DFT results

LAK run on TaHfSi8C10 (Cm) finished: theoretical energy gap = 0.00 eV
PBEsol run on tetragonal HfO2, -2% uniaxial strain along [001] finished: mean atomic volume = 10.7 Å³ per atom [expt.: unstrained HfO2 (P21/c): volume 11.53 Å³/atom (diffraction)]
PBE run on VHfS4 (P-3m1), +2% biaxial strain in the (0001) plane finished: near-Fermi-level density of states (DOS, window half-width ≈ 0.4 eV) = 0.423 states/eV per atom, spin polarization P close to the Fermi level = 80.34 %, highest spin moment of any atom = 1.140 μB
WC run on TiNbCN (P4/mmm), on the lattice of HfNbCN finished: near-Fermi-level density of states (DOS, window half-width ≈ 0.2 eV) = 0.437 states/eV per atom, average vF = 6.487 10⁵ m/s